Simulation summary

DFT (PBEsol) gives the (001) monoclinic HfO$_2$ surface (7.9-Å-thick slab) a calculated band gap of 4.22 eV. Experiment gives bulk HfO2 (monoclinic, P21/c) a band gap of 5.31 eV (powder, 300 K, diffuse reflectance).